With PBEsol+SOC, we obtain for Sc5MnPd4 [#123] (AFM, alternating (110) planes) a near-Fermi-level density of states (DOS, window half-width ≈ 0.4 eV) of 0.876 states/eV per atom and a largest magnitude of the atomic orbital moment μL of 0.015 μB.
With PET-OMat-S (machine-learned potential), we obtain for TaPd6Zn [#123] a volume of 15.3 Å3/atom.
With GW (G0W0 from r2SCAN), we obtain for SrMg3PbN4 [#1] (Cm-ordered, unlike-pair fraction 46%) (remark: doubtful: a label or description may not fit the structure that was computed) a calculated band gap Eg of 1.25 eV.
With hybrid DFT (HSE06), we obtain for PdNiGe [#129] a near-Fermi-level density of states (DOS, window half-width ≈ 0.2 eV) of 0.132 states/eV per atom.
With rVV10, we obtain for In3S4 [#12] a volume of 24.2 Å3/atom. In the lab, In3S4 (Fd-3m) shows a volume of 22.02 Å³/atom (diffraction).
With r2SCAN+rVV10, we obtain for Mo5Ni2 [C2/m] (at 3 GPa) a near-Fermi-level density of states (DOS, window half-width ≈ 0.2 eV) of 0.772 states/eV per atom.
Calculations on Mg3ZnGa2P2N8 [P1] with AM05 yield a calculated band gap Eg of 2.55 eV.
Calculations on Tl2TaSBr5 [#107] with DFT (r2SCAN) yield a calculated smallest valence-to-conduction band gap at the same k-point of 1.928 eV.
Calculations on Sc2Se3 [Fddd] with DFT (r2SCAN) yield a cell length a of 7.734 Å, a cell length b of 10.89 Å, a unit cell dimension c of 23.11 Å, a crystallographic density Dx of 4.462 g/cm^3, an average nearest-neighbour interatomic distance of 2.693 Å and a minimum first-shell distance around Se of 2.692 Å. In experiments on it, a = 7.668, b = 10.846 Å (diffraction cell quoted from ICSD 651804, on the paper's own axes) and the density is 4.55 g/cm³ (Sc2S3 type, orthorhombic, 298 K).
With vdW-DF3-opt2, we obtain for Ba3Mg2Cu2Sb4 [#164] (remark: without LO-TO splitting) a top zone-centre optical mode of 248 cm-1.
Calculations on Cu2HgTiS4 [#121] with DFT-PBEsol yield a volume of 19.7 Å3/atom.
With DFT (r2SCAN), we obtain for AgFe2SbTe4 [#40] (remark: not the ground state) a volume of 32.3 Å3/atom.